Computed values

crystal & symmetry & system & theory & remark & result & measured \\
\hline
InGaZnO4 & R3m & (11-20) surface, 6.6 Å film & vdW-DF2 & - & conduction band minimum below the vacuum level 5.0 eV & - \\
Sn$_{2}$GeSeTe$_{2}$ & No. 156 & (11$\bar{2}$0) slab, 6.5 Å film & PBE & - & conduction band minimum below the vacuum level 4.2 eV & - \\
α-tantalum hemicarbide & No. 164 & - & LDA & - & density of electronic states g(E) within roughly 0.2 eV on either side of the Fermi level 0.239 states/eV per atom; average electron speed at the Fermi level 4.304 10⁵ m/s & - \\
Tl3SbS3 & R3m & - & PBEsol & - & cell length a 9.374 Å; c-axis lattice parameter 7.368 Å & a = 9.519, c = 7.364 Å (diffraction) \\
PtPdSi$_{2}$ & No. 26 & (010) slab, 18.0 Å film & WC & - & density of electronic states g(E) within roughly 0.2 eV on either side of the Fermi level 0.434 states/eV per atom & - \\
ScInO3 & P63/mmc & neutral Sc interstitial, 30-atom cell, from the pure elements & SCAN & doubtful: it includes the strain energy of another functional's geometry & defect formation enthalpy ΔH$_{f}$ 1.3 eV & - \\
GeSiO4 & Pmn21 & - & HSE06@PBE & - & calculated E$_{g}$ 4.9 eV & - \\
NbNi$_{2}$Al & No. 225 & (110) slab, 8.4 Å film & PBEsol & - & work function φ 4.4 eV & - \\
Ba2ScTaS6 & R-3 & (11-20) surface, 10.6 Å film & HSE06 & - & conduction band minimum below the vacuum level 4.7 eV & - \\
B$_{2}$NAs & No. 12 & (010) slab, 5.2 Å film & PBE & - & conduction band minimum below the vacuum level 5.0 eV & - \\
niobium monoxide (NbO) & No. 221 & neutral oxygen vacancy, 24-atom cell & r²SCAN+rVV10 & - & density of electronic states g(E) within roughly 0.4 eV on either side of the Fermi level 0.377 states/eV per atom & - \\
InAl$_{2}$Sb$_{3}$ & No. 119 & neutral hydrogen in an interstitial position, 30-atom cell & LDA & doubtful: the moment doesn't fit the electron count, so bands are partly filled on this k-mesh & calculated largest spacing between adjacent energy levels near the Fermi level 0.526 eV; calculated energy of the lowest unoccupied state relative to the highest occupied state 0.000 eV & - \\
PtNiGeSi & Pmc21 & - & LDA & - & density of electronic states g(E) within roughly 0.2 eV on either side of the Fermi level 0.249 states/eV per atom & - \\
Ga$_{3}$AlAs$_{2}$Sb$_{2}$ & No. 156 & (11$\bar{2}$0) slab, 10.5 Å film & PBEsol & doubtful: it includes the strain energy of another functional's geometry & specific surface energy 0.5 J/m^2 & - \\
palladium disulfide (PdS$_{2}$) & No. 61 & (010) slab, 8.4 Å film & PBEsol & - & average nearest-neighbor distance 2.152 Å; extent of the slab's atomic coordinates along the surface normal 7.143 Å; minimum distance between any two atoms 2.048 Å & - \\
MgZnO$_{2}$ & No. 8 & (010) slab, 8.3 Å film & optB88-vdW & doubtful: it includes the strain energy of another functional's geometry & specific surface energy 1.5 J/m^2 & - \\